Calculated properties

With PET-OMat-S (machine-learned potential), we obtain for monoclinic Co2 Ir4 Mo1 Ta1 (space group C2) (m/n superlattice, m = 2, n = 2) an E<sub>f</sub> of -0.4 eV atom⁻¹.
With DFT-LDA, we obtain for a two-dimensional structure of ordered AgBr<sub>0.5</sub>I<sub>0.5</sub> (two monolayers stacked with a 180° twist, iodine above bromine) an interlayer binding energy E<sub>b</sub> of the two sheets of 0.087 J/m2.
Calculations on orthorhombic Al1 Co1 Pt1 Ti1 (space group Pmma) with LAK (remark: doubtful: the average over energy may be far from the value at the Fermi level itself, and can even change the other way) yield an average DOS within approximately ±0.4 eV of the Fermi level of 0.671 states/eV per atom.
Calculations on GeSeS (space group P-4m2) (2 + 2 superlattice) with GW (G0W0@HSE06) yield a median of the optical transition energies of 7.130 eV.
With HSE06 hybrid DFT, we obtain for tetragonal In1 Mg1 Zr2 (space group P4/mmm) a calculated bandgap of 0.0 eV.
With DFT (PBEsol), we obtain for tetragonal Mo1 O2 Y2 (space group I4/mmm) a calculated bandgap of 0.0 eV.
Calculations on Ba2AlGaSn2H2 (space group P3m1) (1 + 1 superlattice) with HSE06 hybrid DFT yield a calculated bandgap of 1.0 eV.
Calculations on tetragonal Ca1 In1 Mg2 O1 (space group P4/mmm) with LAK yield a calculated bandgap of 0.0 eV.
Calculations on monoclinic Au1 In1 Pd3 (space group C2/c) with r2SCAN meta-GGA yield an E<sub>f</sub> of -0.4 eV atom⁻¹.
With r2SCAN meta-GGA, we obtain for BaSrGa6Al2 (space group Pmn21) (2 + 2 superlattice) an average distance d<sub>avg</sub> from Sr to the 16 nearest atoms of 3.474 Å.
Calculations on tetragonal Ir2 Rh2 Y3 Zr1 (space group P4mm) (m/n superlattice, m = 2, n = 2) with PET-OMAD-S (machine-learned potential) yield a compression modulus of 131 GPa.
With PBEsol+U, we obtain for tetragonal Br1 Ce1 Se1 (space group P4/nmm) an average DOS within approximately ±0.4 eV of the Fermi level of 0.929 states/eV per atom, a near-E<sub>F</sub> spin polarization of 98.61 % and a highest spin magnetic moment among all atomic sites of 0.981 μB.
Calculations on tetragonal ordered KBr<sub>0.5</sub>Cl<sub>0.5</sub> (space group P4/mmm) (m/n superlattice, m = 1, n = 1) with r2SCAN meta-GGA yield a crystallographic density D<sub>x</sub> of 2.381 g/cm3, a mean nearest-neighbor separation of 3.231 Å, a cell parameter a of 4.570 Å, a unit-cell edge length c of 6.463 Å, an average distance d<sub>avg</sub> from Br to the 6 nearest atoms of 3.231 Å and an average distance d<sub>avg</sub> from Cl to the 6 nearest atoms of 3.231 Å.
Calculations on trigonal ordered AgAl<sub>0.5</sub>Ga<sub>0.5</sub>S<sub>2</sub> (space group P3m1) (m/n superlattice, m = 1, n = 1) with DFT (PBEsol) yield a CBM effective mass of 0.32 m₀.
Calculations on rhombohedral Br3 I3 Rb2 Zr1 (space group R3m) (m/n superlattice, m = 1, n = 1) with HSE06 hybrid DFT yield an atomic volume of 41 Å³/atom.
Calculations on ScTe (space group P63/mmc) with mBEEF yield an atomic volume of 25 Å³/atom. As measured, it has a volume of 24.71 Å³/atom (293 K, diffraction).